First-principles data

TiTaSi4 (space group F222, orthorhombic), aluminum incorporated on the silicon sublattice (14-fold site), 1-in-24 replacement by PBE (remark: doubtful: it includes the strain energy of another functional's geometry) → substitution energy 0.2 eV
B4 magnesium selenide, (11-20) facet, 10.5 Å thick film by HSE06@PBE → valence band maximum below the vacuum level 6.9 eV
Co2HfSi2 (space group I4/mmm, tetragonal), arsenic incorporated on the silicon sublattice, 1-in-10 replacement by PBEsol → a-axis lattice constant 3.694 Å, cell length c 9.565 Å, mean dopant–neighbour distance over the 5 closest atoms 2.283 Å, ΔV/V (per-atom volumes) 0.678 %
ordered Sn0.5Ge0.5O2, (010) film, ~7 Å thick, indexed on the ordered crystal's axes, outermost O replaced by S by AM05 → DOS near E_F (about ±0.2 eV) 0.181 states/eV per atom
monoclinic GaTe (space group C2/m), sheet, 1 layer by LDA → calculated VBM–CBM gap 1.4 eV [observed: GaTe (C2/m): band gap 1.67 eV (nanostructure, 4 layers, room-temperature photoluminescence peak)]
wurtzite indium phosphide, cadmium incorporated on the indium sublattice, 1-in-18 replacement by r2SCAN → a-axis lattice constant 4.166 Å, cell length c 6.845 Å, mean dopant–neighbour distance over the 4 closest atoms 2.559 Å, ΔV/V (per-atom volumes) -0.157 %
Ga2AlN3 (space group P63mc, hexagonal), silicon incorporated on the gallium sublattice (site 1 of 2), 1-in-12 replacement by PBE → substitution energy 0.4 eV
WGe2 (tungsten digermanide) (space group I4/mmm, tetragonal) by rVV10 → calculated VBM–CBM gap 0.0 eV